Computed values

According to HSE06, an oxygen substitutional on nitrogen in a sheet of AlB2N3 (16.7% O doping) has a theoretical widest DOS gap near the Fermi level E_F of 2.151 eV, a theoretical energy separation between the highest filled and lowest empty states of 1.850 eV, a net spin magnetization integrated over the cell of 1 μ_B and a maximum site-projected spin moment of 0.118 μ_B.
According to r2SCAN, a neutral selenium-site vacancy (next to 1 In) in orthorhombic LaInOSe2 (#39) (30-atom supercell) has a theoretical widest DOS gap near the Fermi level E_F of 1.255 eV and a theoretical energy separation between the highest filled and lowest empty states of 1.255 eV.
At the LDA level, a cadmium substitutional on scandium in tetragonal MgScNO (#123) (1 out of 8) shows a theoretical widest DOS gap near the Fermi level E_F of 1.255 eV and a theoretical energy separation between the highest filled and lowest empty states of 0.000 eV.
At the PBEsol0+SOC level, a neutral interstitial oxygen atom in monoclinic ordered InTe0.375Se0.5S0.125 (#6) (32-atom supercell) shows a theoretical widest DOS gap near the Fermi level E_F of 1.648 eV and a theoretical energy separation between the highest filled and lowest empty states of 1.648 eV.
At the HSE06 level, S substituting for P (next to 1 Al and 3 Ga) in Ga2AlBP4 (P3m1) (1 in 16) (remark: doubtful: the k-mesh, or the interpolation on it, may be too coarse) shows a theoretical widest DOS gap near the Fermi level E_F of 1.388 eV.
According to PBEsol, a phosphorus substitutional on sulfur in trigonal Cd3STe2 (#156) (1 out of 4) has a theoretical widest DOS gap near the Fermi level E_F of 0.372 eV and a theoretical energy separation between the highest filled and lowest empty states of 0.000 eV.
At the HSE06 level, a neutral P vacancy in Ba4PBiO (I4mm) (35-atom cell) shows a theoretical widest DOS gap near the Fermi level E_F of 0.314 eV, a net spin magnetization integrated over the cell of 1 μ_B and a maximum site-projected spin moment of 0.013 μ_B.
At the LDA level, hexagonal Mg2ZnBN3 (#194) shows a theoretical widest DOS gap near the Fermi level E_F of 0.947 eV and a theoretical energy separation between the highest filled and lowest empty states of 0.947 eV.
According to LDA, Si substituting for P in SnP2O6F2 (P-3) (1 in 6) has a theoretical widest DOS gap near the Fermi level E_F of 4.213 eV and a theoretical energy separation between the highest filled and lowest empty states of 0.050 eV.
At the r2SCAN level, a sodium substitutional on copper in chalcopyrite CuBS2 (1 out of 10) shows a theoretical widest DOS gap near the Fermi level E_F of 1.950 eV and a theoretical energy separation between the highest filled and lowest empty states of 1.950 eV. Experiment gives undoped CuBS2 (I-42d) a band gap of 3.61 eV (powder, UV-Vis diffuse reflectance).
According to DD-r²SCANH, a tellurium substitutional on iodine in monoclinic BaH4O2I2 (#15) (1 out of 8) has a theoretical widest DOS gap near the Fermi level E_F of 2.783 eV, a theoretical energy separation between the highest filled and lowest empty states of 2.638 eV, a net spin magnetization integrated over the cell of 1 μ_B and a maximum site-projected spin moment of 0.463 μ_B.
At the HSE06 level, a neutral interstitial helium atom in triclinic RbSnCl2I (#2) (30-atom supercell) shows a theoretical widest DOS gap near the Fermi level E_F of 2.637 eV and a theoretical energy separation between the highest filled and lowest empty states of 2.637 eV.
According to HSE06, HPbSeBr (C2/m) has a theoretical widest DOS gap near the Fermi level E_F of 2.348 eV and a theoretical energy separation between the highest filled and lowest empty states of 2.348 eV.
At the HSE06 level, a rhodium substitutional on magnesium in antifluorite Mg2Ge (#225) (6.25% Rh doping) shows a theoretical widest DOS gap near the Fermi level E_F of 0.275 eV and a theoretical energy separation between the highest filled and lowest empty states of 0.000 eV. Experimentally, undoped Mg2Ge (Fm-3m) has a band gap of 0.57 eV.
According to vdW-DF-C09, a neutral Zn vacancy in MgCdZnO3 (P-4m2) (48-atom cell) has a theoretical widest DOS gap near the Fermi level E_F of 0.596 eV and a theoretical energy separation between the highest filled and lowest empty states of 0.000 eV.
At the PBEsol level, Hg substituting for Cd (site 1 of 6) in Cd8S5SeTe2 (Pmm2) (1 in 16) shows a theoretical widest DOS gap near the Fermi level E_F of 0.338 eV and a theoretical energy separation between the highest filled and lowest empty states of 0.338 eV.
According to HSE06, a tin substitutional on aluminum in hexagonal CsAlF4 (#189) (1 out of 6) has a theoretical widest DOS gap near the Fermi level E_F of 4.367 eV, a theoretical energy separation between the highest filled and lowest empty states of 1.823 eV, a net spin magnetization integrated over the cell of 1 μ_B and a maximum site-projected spin moment of 0.239 μ_B.
According to r2SCAN, a neutral native oxygen interstitial in rhombohedral Sc3Al3WO12 (#146) (38-atom supercell) has a theoretical widest DOS gap near the Fermi level E_F of 2.431 eV and a theoretical energy separation between the highest filled and lowest empty states of 0.000 eV.
According to MS1, a gallium substitutional on silicon (6-fold site) in monoclinic HfGe2Si3N8 (#12) (1 out of 6) has a theoretical widest DOS gap near the Fermi level E_F of 1.651 eV and a theoretical energy separation between the highest filled and lowest empty states of 0.000 eV.
According to DD-RSH-CAM, neutral sulfur on the tellurium site in trigonal Hf3S5Te (#157) (54-atom supercell) has a theoretical widest DOS gap near the Fermi level E_F of 1.615 eV and a theoretical energy separation between the highest filled and lowest empty states of 1.615 eV.
According to HSE06, a nitrogen substitutional on oxygen in monoclinic K4IrO4 (#12) (1 out of 16) has a theoretical widest DOS gap near the Fermi level E_F of 2.112 eV, a theoretical energy separation between the highest filled and lowest empty states of 2.112 eV and a net spin magnetization integrated over the cell of 9 μ_B.
At the HSE06 level, a neutral native oxygen interstitial in trigonal SrMnTeO6 (#149) (27-atom supercell) shows a theoretical widest DOS gap near the Fermi level E_F of 2.947 eV, a theoretical energy separation between the highest filled and lowest empty states of 2.947 eV, a net spin magnetization integrated over the cell of 9 μ_B and a maximum site-projected spin moment of 2.750 μ_B.
According to AM05, a lutetium substitutional on indium in chalcopyrite CuInS2 (#122) (1 out of 8) has a theoretical widest DOS gap near the Fermi level E_F of 0.268 eV and a theoretical energy separation between the highest filled and lowest empty states of 0.268 eV. Measurements on undoped CuInS2 (chalcopyrite, I-42d) find a band gap of 1.55 eV.
At the HISS level, Li4NpO5 (I4/m) (remark: doubtful) shows a theoretical widest DOS gap near the Fermi level E_F of 4.739 eV.
According to HSE06, neutral thallium on the potassium site (site 1 of 2) in rhombohedral K2TlAsCl6 (#146) (30-atom supercell) has a theoretical widest DOS gap near the Fermi level E_F of 2.888 eV and a theoretical energy separation between the highest filled and lowest empty states of 2.888 eV.
At the HSE06 level, a cadmium substitutional on beryllium in beta-BeO (1 out of 32) shows a theoretical widest DOS gap near the Fermi level E_F of 7.645 eV and a theoretical energy separation between the highest filled and lowest empty states of 7.645 eV. In experiments on undoped BeO (P63mc), the band gap is 10.6 eV.
At the HSE06 level, an aluminum substitutional on zinc in monoclinic ordered Cs2Cd0.5Zn0.5Pb (#12) (1 out of 4) shows a theoretical widest DOS gap near the Fermi level E_F of 0.523 eV and a theoretical energy separation between the highest filled and lowest empty states of 0.000 eV.
At the HSE06 level, Fe substituting for Ta (site 1 of 2) in BiTaO4 (P-1) (1 in 4) shows a theoretical widest DOS gap near the Fermi level E_F of 1.565 eV, a theoretical energy separation between the highest filled and lowest empty states of 1.565 eV, a net spin magnetization integrated over the cell of 3 μ_B and a maximum site-projected spin moment of 2.575 μ_B. Measurements on undoped BiTaO4 (P-1) find a band gap of 3.06 eV (powder, UV-vis diffuse reflectance).
According to mTASK, an iodine substitutional on selenium (next to 6 Pb) in trigonal MgPb2Se3 (#164) (1 out of 12) has a theoretical widest DOS gap near the Fermi level E_F of 1.209 eV and a theoretical energy separation between the highest filled and lowest empty states of 0.000 eV.
According to LDA, tetragonal Mg2TiO4 (#91) has a theoretical widest DOS gap near the Fermi level E_F of 3.350 eV and a theoretical energy separation between the highest filled and lowest empty states of 3.350 eV.
At the PBEsol level, a phosphorus substitutional on sulfur (next to 1 Ti and 2 Zr) in a sheet of ordered Zr0.75Ti0.25S2 (1 out of 24) shows a theoretical widest DOS gap near the Fermi level E_F of 0.411 eV and a theoretical energy separation between the highest filled and lowest empty states of 0.000 eV.
According to HSE06, clinopyroxene MgGeO3 has a theoretical widest DOS gap near the Fermi level E_F of 4.545 eV and a theoretical energy separation between the highest filled and lowest empty states of 4.545 eV. When MgGeO3 (Pbca) is measured, the optical gap is 5.68 eV (polycrystal, 295 K, diffuse reflectance).